Crystal & Space group & System & experimental value & Method & Remark & Result \\
\hline
monoclinic AgZnGaSe3 & Cm, #8 & - & - & HISS+SOC & - & computed VBM–CBM gap 1.50 eV \\
trigonal Al6P3AsSb2 & P3m1, #156 & - & - & PET-OMAD-S (machine-learned potential) & without LO-TO splitting & top zone-centre optical mode 433 cm⁻¹ \\
Ga2AlAs3 & P3m1 & at 2 GPa & - & PBEsol & - & computed VBM–CBM gap 0.90 eV \\
CoN & F-43m & at 3 GPa & - & AM05 & - & mean atomic volume 9.1 A^3/atom \\
tetragonal Mn3Co4Ge & I4/mmm, #139 & - & - & PBEsol & - & shear sound speed (polycrystalline) 3.539 km/s; Debye temperature from elastic wave velocities 525.4 K \\
orthorhombic Sc2Ni2Ga & Immm, #71 & - & - & PBEsol & - & frequency of the lowest Γ-point optical mode (negative values denote imaginary frequencies) 111.5 cm⁻¹ \\
tetragonal Sr2ScTaO6 & P4/mmm, #123 & - & - & SevenNet-0 (machine-learned potential) & - & G_VRH 86.90 GPa; Hill Young's modulus E_H 218.4 GPa; elastic stiffness c11 252.9 GPa; elastic stiffness c12 103.4 GPa; elastic stiffness c13 82.08 GPa; elastic stiffness c33 306.6 GPa \\
trigonal SnPt4S3Se7 & P3m1, #156 & - & - & rVV10 & - & elastic stiffness c33 37.49 GPa; elastic stiffness c44 17.92 GPa; polycrystalline Poisson's ratio ν (Hill average) 0.271 \\
GaAlBi2 & R3m & - & - & PBEsol+D3 & - & average DOS within approximately ±0.2 eV of the Fermi level 0.050 states/eV per atom \\
rhombohedral barium hexafluorotitanate & R-3m, #166 & +1.2% [11-20] uniaxial strain & - & PET-OMat-S (machine-learned potential) & - & mean atomic volume 15.1 A^3/atom \\
monoclinic Pd2SiGe2 & Cm, #8 & - & - & HSE06 & - & average DOS within approximately ±0.2 eV of the Fermi level 0.309 states/eV per atom \\
tetragonal LaPd5Al2 & I4/mmm, #139 & - & - & optB88-vdW & - & average DOS within approximately ±0.2 eV of the Fermi level 0.301 states/eV per atom \\
monoclinic Cu2ZnSnS2Se2 & C2, #5 & - & - & ωB97X & - & mean atomic volume 22.0 A^3/atom \\
cubic FePdNi4 & F-43m, #216 & - & - & MACE-MPA-0 (machine-learned potential) & - & formation energy 0.03 eV per atom \\
wurtzite indium phosphide & P6_3mc, #186 & +1.5% [1-100] uniaxial strain & unstrained InP (F-43m): volume = 25.41 Å³/atom (diffraction) & r2SCAN & - & mean atomic volume 25.9 A^3/atom \\
tetragonal In4GeBi2S & I-42m, #121 & - & - & r2SCAN & without LO-TO splitting & top zone-centre optical mode 205 cm⁻¹ \\